First-principles data

Formula & Symmetry & Theory & Volume [Å³/atom] & experiment \\
\hline
InGaN2 & Cm, no. 8 & PBEsol & 13 & - \\
HfPtSi2 & Pmc2_1, no. 26 & PBEsol & 16 & - \\
beta-germanium(IV) nitride & - & PET-MAD-S 1.6+D3(BJ) (machine-learned potential) & 12 & - \\
NbCl4 & C2/m & PBE+D3(BJ) & 25 & volume 24.57 Å³/atom (diffraction) \\
BiSb5Te9 & Cm & PBE+D3(BJ) & 32 & - \\
SnSi3 & C2/m, no. 12 & PBEsol & 23 & - \\
TaGeSi & C2, no. 5 & PBEsol & 15 & - \\
Janus PtSSe & - & PBE+D3(BJ) & 18 & - \\
Pt2CdIn3Zn2 & I4mm, no. 107 & PET-MAD-S 1.6 (machine-learned potential) & 18 & - \\
CsInF3 & Fm-3m, no. 225 & PET-MAD-S 1.6 (machine-learned potential) & 21 & - \\
NiAgAl3 & P3m1, no. 156 & PBEsol & 15 & - \\
Sb4Te5Se & Cm & SevenNet-0 (machine-learned potential) & 33 & - \\